First-principles data

HSE06@PBE predicts that Al3P2As (Imm2, no. 44) has a theoretical lowest direct bandgap of 2.308 eV.

PBEsol gives a neutral W-on-Ti antisite in TiWCu (P3m1) (27-atom cell, from the pure elements) (remark: doubtful: it includes the strain energy of another functional's geometry) an energy of formation of -0.02 eV.

PBE predicts that the chalcopyrite copper aluminium disulphide(110) surface (d_slab = 7.4 Å) has a theoretical lowest direct bandgap of 2.013 eV. Experiment gives bulk CuAlS2 (I-42d) a band gap of 3.45 eV.

PET-OMAD-S (machine-learned potential) gives the HfWVC3(11-20) surface (P3m1, no. 156) (d_slab = 9.4 Å) a surface energy σ of 3.11 J/m^2.

PBE predicts that magnesium on the zinc site in B4 zinc monoxide (with 12.5% magnesium) has a theoretical width of the largest electronic gap close to E_F of 1.004 eV and a theoretical highest occupied to lowest unoccupied eigenvalue gap of 1.004 eV. In experiments on undoped ZnO (P63mc), the band gap is 3.37 eV (300 K).

PBEsol gives a neutral vacancy on the phosphorus sublattice in ordered In0.5Ga0.5P0.5Sb0.5 (P3m1, no. 156) (relative to the pure elements, supercell of 36 atoms) (remark: doubtful: it includes the strain energy of another functional's geometry) an energy of formation of 0.73 eV.

HSE06 gives a 2D sheet of BN (boron nitride) an electron affinity (EA) of 0.95 eV.

PBEsol predicts that the (11-20) surface of AlBN2 (P3m1) (10.0 Å film) has a surface energy σ of 1.06 J/m^2.

optB88-vdW gives a 2D sheet of ε-indium(II) selenide (2 layers thick) an orientationally averaged effective hole mass (harmonic average) of 2.356 m_e.

r2SCAN predicts that a neutral vacancy on the indium sublattice in InBTeF4 (F-43m, no. 216) (28-atom simulation cell) (remark: doubtful: the average over energy may be far from the value at the Fermi level itself, and can even change the other way) has an average DOS within approximately ±0.4 eV of the Fermi level of 0.337 states/eV per atom.

HSE06@PBE predicts that a (100) slab of cotunnite (plumbous chloride) (Pnma, no. 62) (d_slab = 11.3 Å) has an electron affinity (EA) of 2.64 eV.

PBEsol predicts that the (10-10) surface of wurtzite InP (P63mc) (14.6 Å film) has a theoretical bandgap energy of 0.85 eV. In experiments on InP (P63mc), the band gap is 1.42 eV (nanostructure, 300 K, photoluminescence).